Simulation summary

## Ca3GaSb3 (space group Cmce)
r2SCAN+rVV10 results
volume: 29.9 Å³ per atom

## SrAu4Ga (space group No. 63)
r²SCAN results
volume: 20.7 Å³ per atom

## LaScO3 (lanthanum scandate) (space group No. 140)
r²SCAN results
volume: 13.2 Å³ per atom
experiment: LaScO3 (Pnma): volume 13.31 Å³/atom (diffraction)

## La4SiBr6 (space group No. 55)
r2SCAN+rVV10 results
volume: 39.0 Å³ per atom

## Ti2NiIn (space group P4/mmm)
r²SCAN results
volume: 16.2 Å³ per atom

## RbTlMnCl4 (space group No. 11)
r2SCAN+U+rVV10 results
volume: 29.6 Å³ per atom

## C17H12N6O3S2 (space group C2/c)
r2SCAN+rVV10 results
volume: 10.7 Å³ per atom

## Cu5AgAl6 (space group No. 10)
r²SCAN results
volume: 13.6 Å³ per atom

## Rb3Ag2CrBr9 (space group No. 164)
r2SCAN+U+rVV10 results
volume: 30.0 Å³ per atom

## C17H12Br2S5 (space group No. 2)
r2SCAN+rVV10 results
volume: 13.0 Å³ per atom

## Hf4In3 (space group No. 191)
r²SCAN results
volume: 21.5 Å³ per atom

## GdYO2(OH)2 (space group Pm)
r²SCAN results
volume: 11.3 Å³ per atom